| formula | space group | case | functional | result | experiment |
|---|---|---|---|---|---|
| PtZn3 | P4/mmm | - | PET-OMat-S (machine-learned potential) | Hill-averaged shear modulus G_H 20.76 GPa; polycrystalline Young's modulus (Hill) 58.00 GPa; C11 156.5 GPa; C12 67.45 GPa; C13 95.25 GPa; C33 89.17 GPa | - |
| AgCu2Ir | Pmm2 | - | PET-OMAD-S (machine-learned potential) | Hill-averaged shear modulus G_H 52.58 GPa; polycrystalline Young's modulus (Hill) 144.1 GPa; ν_VRH 0.370; v_L (polycrystal) 4.410 km/s; speed of sound (shear waves, polycrystal) 2.003 km/s; Debye temperature Θ_D from the average sound velocity 282.1 K | - |
| AlAs4B2In | Pmm2 | - | PET-OMat-S (machine-learned potential) | Hill-averaged shear modulus G_H 48.11 GPa; polycrystalline Young's modulus (Hill) 120.8 GPa; ν_VRH 0.256; H_V (empirical estimate) 7.265 GPa; v_L (polycrystal) 5.481 km/s; speed of sound (shear waves, polycrystal) 3.139 km/s | - |
| In2Ir | P-62m | - | PET-MAD-S 1.6 (machine-learned potential) | Hill-averaged shear modulus G_H 26.14 GPa; polycrystalline Young's modulus (Hill) 71.93 GPa; C11 189.1 GPa; C12 113.0 GPa; C13 109.2 GPa; C33 88.19 GPa | - |
| CdHgSe5Zn3 | R3m | - | PET-OMAD-S (machine-learned potential) | Hill-averaged shear modulus G_H 20.75 GPa; polycrystalline Young's modulus (Hill) 55.44 GPa; C11 82.30 GPa; C12 43.24 GPa; C13 38.57 GPa; C33 102.5 GPa | - |
| Al3AsP2 | C222 | - | GFN1-xTB (tight binding) | Hill-averaged shear modulus G_H 35.15 GPa; polycrystalline Young's modulus (Hill) 90.20 GPa; ν_VRH 0.283; H_V (empirical estimate) 5.308 GPa; v_L (polycrystal) 6.426 km/s; speed of sound (shear waves, polycrystal) 3.535 km/s | - |
| α-SnS | Pnma | at 3 GPa | PET-OMAD-S (machine-learned potential) | Hill-averaged shear modulus G_H 29.91 GPa; polycrystalline Young's modulus (Hill) 76.56 GPa; ν_VRH 0.280; v_L (polycrystal) 4.128 km/s; speed of sound (shear waves, polycrystal) 2.283 km/s; Debye temperature Θ_D from the average sound velocity 271.0 K | SnS (Pnma) at ambient pressure: shear modulus = 23.11 GPa (polycrystal, 97% dense, ultrasonic speeds), Young's modulus = 39.6 GPa (ultrasonic pulse echo), Poisson's ratio = 0.37 (ultrasonic pulse echo), longitudinal speed of sound = 3715 m/s (ultrasonic pulse echo), transverse speed of sound = 1701 m/s (ultrasonic pulse echo), Debye temperature = 198 K (from elastic constants, ultrasonic pulse echo) |
| TaNbV | Imma | - | PET-OMAD-S (machine-learned potential) | Hill-averaged shear modulus G_H 38.48 GPa; polycrystalline Young's modulus (Hill) 107.4 GPa; frequency of the highest optical mode at Γ in the computed cell 350.1 1/cm; ΔE_mix vs. Fd-3m TaV2 and Fd-3m TaNb2 41.44 meV per atom; ν_VRH 0.396; v_L (polycrystal) 4.505 km/s | - |
| Ni2RhTa | I-4m2 | - | MACE-MPA-0 (machine-learned potential) | Hill-averaged shear modulus G_H 104.0 GPa; polycrystalline Young's modulus (Hill) 271.1 GPa; C11 335.5 GPa; C12 203.0 GPa; C13 171.0 GPa; C33 310.8 GPa | - |
| AlAs4AuGa2 | I-42m | - | GFN1-xTB (tight binding) | Hill-averaged shear modulus G_H 14.47 GPa; polycrystalline Young's modulus (Hill) 40.14 GPa; C11 68.31 GPa; C12 54.03 GPa; C13 53.29 GPa; C33 77.53 GPa | - |
| S6SeSn4Te | R3m | - | PET-OMAD-S (machine-learned potential) | Hill-averaged shear modulus G_H 24.52 GPa; polycrystalline Young's modulus (Hill) 60.15 GPa; frequency of the highest optical mode at Γ in the computed cell 295.7 1/cm; ΔE_mix vs. R-3m Sn2SeS3 and R-3m Sn2TeS3 1.620 meV per atom; ν_VRH 0.227; v_L (polycrystal) 3.741 km/s | - |
| Cd2MgSTe2 | P3m1 | - | PET-OMat-S (machine-learned potential) | Hill-averaged shear modulus G_H 12.96 GPa; polycrystalline Young's modulus (Hill) 35.00 GPa; C11 59.58 GPa; C12 29.56 GPa; C13 25.60 GPa; C33 69.05 GPa | - |
| Ge2HfO8Sn | C2/m | - | PET-OMAD-S (machine-learned potential) | Hill-averaged shear modulus G_H 105.5 GPa; polycrystalline Young's modulus (Hill) 271.9 GPa; ν_VRH 0.288; v_L (polycrystal) 6.983 km/s; speed of sound (shear waves, polycrystal) 3.808 km/s; Debye temperature Θ_D from the average sound velocity 571.3 K | - |
| Si6WZr2 | C222 | - | SevenNet-0 (machine-learned potential) | Hill-averaged shear modulus G_H 49.95 GPa; polycrystalline Young's modulus (Hill) 136.1 GPa; ν_VRH 0.362; v_L (polycrystal) 6.001 km/s; speed of sound (shear waves, polycrystal) 2.789 km/s; Debye temperature Θ_D from the average sound velocity 376.1 K | - |
| BaGeF6 | Fm-3m | - | PET-MAD-S 1.6 (machine-learned potential) | Hill-averaged shear modulus G_H 12.50 GPa; polycrystalline Young's modulus (Hill) 34.55 GPa; C11 112.0 GPa; C12 17.17 GPa; C44 2.74 GPa; ν_VRH 0.382 | - |
| CdIn4O8Zn | R3m | - | PET-MAD-S 1.6 (machine-learned potential) | Hill-averaged shear modulus G_H 44.66 GPa; polycrystalline Young's modulus (Hill) 121.8 GPa; C11 236.0 GPa; C12 123.8 GPa; C13 105.0 GPa; C33 210.6 GPa | - |
| MgS2 | Pnnm | - | GGA-PBEsol | Hill-averaged shear modulus G_H 31.22 GPa; polycrystalline Young's modulus (Hill) 80.62 GPa; ν_VRH 0.291; v_L (polycrystal) 6.428 km/s; speed of sound (shear waves, polycrystal) 3.489 km/s | - |
| LaMn2Os2P4Y | C222 | - | MACE-MPA-0 (machine-learned potential) | Hill-averaged shear modulus G_H 55.41 GPa; polycrystalline Young's modulus (Hill) 143.2 GPa; ν_VRH 0.292; v_L (polycrystal) 4.634 km/s; speed of sound (shear waves, polycrystal) 2.510 km/s; Debye temperature Θ_D from the average sound velocity 331.7 K | - |
| LaPd2Sc | P4/mmm | - | MACE-MPA-0 (machine-learned potential) | Hill-averaged shear modulus G_H 24.96 GPa; polycrystalline Young's modulus (Hill) 67.09 GPa; C11 96.17 GPa; C12 53.89 GPa; C13 55.44 GPa; C33 127.8 GPa | - |
| AgAlS4Zn2 | I-42m | - | PET-MAD-S 1.6+D3(BJ) (machine-learned potential) | Hill-averaged shear modulus G_H 25.24 GPa; polycrystalline Young's modulus (Hill) 67.88 GPa; C11 95.49 GPa; C12 63.38 GPa; C13 62.67 GPa; C33 88.76 GPa | - |
| Cd2Mg2S3Te | Cmmm | - | PET-OMat-S (machine-learned potential) | Hill-averaged shear modulus G_H 33.49 GPa; polycrystalline Young's modulus (Hill) 86.05 GPa; ν_VRH 0.284; v_L (polycrystal) 4.836 km/s; speed of sound (shear waves, polycrystal) 2.654 km/s; Debye temperature Θ_D from the average sound velocity 315.8 K | - |
| CaCd2Cs2S4 | C2/m | - | MACE-MPA-0 (machine-learned potential) | Hill-averaged shear modulus G_H 13.64 GPa; polycrystalline Young's modulus (Hill) 34.39 GPa; ν_VRH 0.261; v_L (polycrystal) 3.239 km/s; speed of sound (shear waves, polycrystal) 1.843 km/s; Debye temperature Θ_D from the average sound velocity 195.7 K | - |
| MgCdSn2P4 | I-4 | - | PET-OMat-S (machine-learned potential) | Hill-averaged shear modulus G_H 29.17 GPa; polycrystalline Young's modulus (Hill) 74.45 GPa; C11 81.29 GPa; C12 42.29 GPa; C13 43.36 GPa; C33 77.94 GPa | - |
| KLi2NaTe2 | P4mm | - | PET-MAD-S 1.6 (machine-learned potential) | Hill-averaged shear modulus G_H 12.72 GPa; polycrystalline Young's modulus (Hill) 32.29 GPa; C11 49.82 GPa; C12 6.30 GPa; C13 16.83 GPa; C33 31.24 GPa | - |
| BaCu4As2 | Cmmm | - | MACE-MPA-0 (machine-learned potential) | Hill-averaged shear modulus G_H 21.56 GPa; polycrystalline Young's modulus (Hill) 56.73 GPa; ν_VRH 0.315; v_L (polycrystal) 3.465 km/s; speed of sound (shear waves, polycrystal) 1.799 km/s; Debye temperature Θ_D from the average sound velocity 223.6 K | - |
| HgMgS2 | P-4m2 | - | PET-OMAD-S (machine-learned potential) | Hill-averaged shear modulus G_H 16.07 GPa; polycrystalline Young's modulus (Hill) 44.08 GPa; C11 86.04 GPa; C12 38.35 GPa; C13 50.89 GPa; C33 63.27 GPa | - |
| Pb3Si5Ge8 | R3m | - | PET-OMAD-S (machine-learned potential) | Hill-averaged shear modulus G_H 23.22 GPa; polycrystalline Young's modulus (Hill) 61.30 GPa; C11 90.94 GPa; C12 38.53 GPa; C13 36.67 GPa; C33 106.6 GPa | - |
| AsGaInN | P3m1 | - | GGA-PBEsol | Hill-averaged shear modulus G_H 39.39 GPa; polycrystalline Young's modulus (Hill) 102.8 GPa; C11 140.8 GPa; C12 56.72 GPa; C13 57.49 GPa; C33 169.3 GPa | - |
| Mg2Y3Zn | P-3m1 | - | PET-OMAD-S (machine-learned potential) | Hill-averaged shear modulus G_H 23.67 GPa; polycrystalline Young's modulus (Hill) 60.62 GPa; C11 89.72 GPa; C12 30.34 GPa; C13 18.13 GPa; C33 101.3 GPa | - |
| Al4AuCa2Pt5 | Cmmm | - | GGA-PBEsol | Hill-averaged shear modulus G_H 68.47 GPa; polycrystalline Young's modulus (Hill) 176.4 GPa; frequency of the highest optical mode at Γ in the computed cell 424.9 1/cm; ν_VRH 0.288; v_L (polycrystal) 4.648 km/s; speed of sound (shear waves, polycrystal) 2.535 km/s | - |
| A15 AuNb3 | - | - | PET-OMAD-S (machine-learned potential) | Hill-averaged shear modulus G_H 55.25 GPa; polycrystalline Young's modulus (Hill) 150.2 GPa; C11 306.8 GPa; C12 113.9 GPa; C44 37.37 GPa; ν_VRH 0.359 | - |
| Ba2PbS3SrTe | Pm | - | PET-MAD-S 1.6 (machine-learned potential) | Hill-averaged shear modulus G_H 22.47 GPa; polycrystalline Young's modulus (Hill) 56.76 GPa; frequency of the highest optical mode at Γ in the computed cell 217.2 1/cm; ΔE_mix vs. P2/m Ba2SrPbTe4 and P2/m Ba2SrPbS4 29.97 meV per atom; ν_VRH 0.263; v_L (polycrystal) 3.711 km/s | - |